SevenNet-0 (machine-learned potential) gives Al2Ba3O8Sn (space group Cm) a lowest ω_opt(Γ) (< 0 if imaginary) of 63.41 cm^-1.

rVV10 predicts that Al2Co (space group P-3m1) has a lowest ω_opt(Γ) (< 0 if imaginary) of 168.3 cm^-1.

DFT-r2SCAN gives ordered Mg0.5Hg0.5S (space group R3m) a lowest ω_opt(Γ) (< 0 if imaginary) of 45.60 cm^-1.

DFT-PBE predicts that ordered InP0.5As0.5 (space group P-4m2) ((001)-plane biaxial strain: +3%, cell clamped out of plane) has a lowest ω_opt(Γ) (< 0 if imaginary) of 62.28 cm^-1.

PET-OMAD-S (machine-learned potential) predicts that a two-dimensional (2D) nanosheet of PtSe2 (uniaxially strained in-plane by +1%, normal to a shortest lattice vector, remaining dimensions unchanged) has a lowest ω_opt(Γ) (< 0 if imaginary) of 177.2 cm^-1.

DFT-PBEsol gives KLaTe2 (space group R-3m) (-3% uniaxial strain along [1-100]) a lowest ω_opt(Γ) (< 0 if imaginary) of 88.14 cm^-1, an average electronic part of the relative permittivity of 6.625 and an orientationally averaged refractive index in the long-wavelength limit of 2.574.

PET-OMat-S (machine-learned potential) predicts that Al8CaY (space group Cmmm) has a lowest ω_opt(Γ) (< 0 if imaginary) of 60.85 cm^-1.

r²SCAN+rVV10 gives NaCl-type BrNa (ε_biax = -1.2% in the (001) plane) (remark: doubtful) a lowest ω_opt(Γ) (< 0 if imaginary) of 121.7 cm^-1.

DFT (LDA) gives GaInSeTe (space group P-6m2) a lowest ω_opt(Γ) (< 0 if imaginary) of 18.97 cm^-1.

DFT-PBEsol gives N3Sc2Y (space group P-3m1) a lowest ω_opt(Γ) (< 0 if imaginary) of 152.2 cm^-1.

DFT-PBE gives ordered Sn0.5Si0.5C (space group P3m1) a lowest ω_opt(Γ) (< 0 if imaginary) of 82.64 cm^-1.

MACE-MPA-0+D3(BJ) (machine-learned potential) gives LaO7ScSi2 (space group C2) a lowest ω_opt(Γ) (< 0 if imaginary) of 79.87 cm^-1.

GFN1-xTB (tight binding) predicts that CGe (space group P63/mmc) (at 2 gigapascals) has a lowest ω_opt(Γ) (< 0 if imaginary) of 29.35 cm^-1.

PET-MAD-S 1.6 (machine-learned potential) gives MgPbS3Zn (space group P3m1) a lowest ω_opt(Γ) (< 0 if imaginary) of 60.91 cm^-1.

DFT (LDA) predicts that MoNb (space group Cmmm) has a lowest ω_opt(Γ) (< 0 if imaginary) of 197.9 cm^-1.

GFN1-xTB (tight binding) predicts that Ga5PAs4 (space group Cm) has a lowest ω_opt(Γ) (< 0 if imaginary) of 57.88 cm^-1.

DFT-PBEsol gives ordered Ga0.5Al0.5P (space group P3m1) (at 8 gigapascals) a lowest ω_opt(Γ) (< 0 if imaginary) of 62.60 cm^-1.

DFT-PBEsol predicts that Ga3N6Sc2Y (space group C2/m) has a lowest ω_opt(Γ) (< 0 if imaginary) of -186.1 cm^-1.

AM05 predicts that BaO3Y (space group Imma) has a lowest ω_opt(Γ) (< 0 if imaginary) of 55.64 cm^-1.

SevenNet-0+D3(BJ) (machine-learned potential) predicts that Ba2BiTaO6 (space group R-3) (+0.8% biaxial strain in the (0001) plane) has a lowest ω_opt(Γ) (< 0 if imaginary) of 50.61 cm^-1.

DFT-r2SCAN predicts that C2SiZr (space group R3m) has a lowest ω_opt(Γ) (< 0 if imaginary) of 144.1 cm^-1.

DFT-PBEsol predicts that CsF6Nb (space group R-3) (-1.5% strain applied along the [0001] axis) (remark: doubtful) has a lowest ω_opt(Γ) (< 0 if imaginary) of 35.27 cm^-1.

DFT-PBE predicts that ordered Sn0.25Si0.25Ge0.5 (space group P3m1) (-1.2% strain applied along the [11-20] axis) has a lowest ω_opt(Γ) (< 0 if imaginary) of 40.88 cm^-1.

DFT (LDA) gives trigonal Ge2Sb2Te5 a lowest ω_opt(Γ) (< 0 if imaginary) of -27.53 cm^-1.

DFT-r2SCAN predicts that ordered CdS0.75Te0.25 (space group P3m1) (ε_biax = -1.2% in the (0001) plane) has a lowest ω_opt(Γ) (< 0 if imaginary) of 23.53 cm^-1.

DFT-PBE predicts that ordered Sn0.2Si0.8C (space group R3m) (at 9 gigapascals) has a lowest ω_opt(Γ) (< 0 if imaginary) of 97.96 cm^-1.

PBE+D3(BJ) gives Ge3S4Se2 (space group P-3m1) a lowest ω_opt(Γ) (< 0 if imaginary) of 23.22 cm^-1.

DFT-PBE predicts that 4H-CSi has a lowest ω_opt(Γ) (< 0 if imaginary) of 190.9 cm^-1 and an average electronic part of the relative permittivity of 7.125. Experimentally, CSi (P63mc) has an electronic permittivity of 6.78 (4-layer polytype, along c, fit to measured refractive indices).

DFT-PBEsol predicts that AuNa4Tl3 (space group P-4m2) (remark: doubtful: it relaxed to a cell whose proportions differ from the given one's by over 8%) has a lowest ω_opt(Γ) (< 0 if imaginary) of 30.32 cm^-1.

PBE+D3(BJ) gives hcp Au (space group P63/mmc) a lowest ω_opt(Γ) (< 0 if imaginary) of 46.74 cm^-1.

PET-OMat-S (machine-learned potential) gives NaSb (space group Fd-3m) a lowest ω_opt(Γ) (< 0 if imaginary) of -109.0 cm^-1.

DFT-PBE gives CdS3Zn2 (space group Imm2) (ε_biax = +0.5% in the (100) plane) a lowest ω_opt(Γ) (< 0 if imaginary) of 63.04 cm^-1, an average electronic part of the relative permittivity of 6.063 and an orientationally averaged refractive index in the long-wavelength limit of 2.462.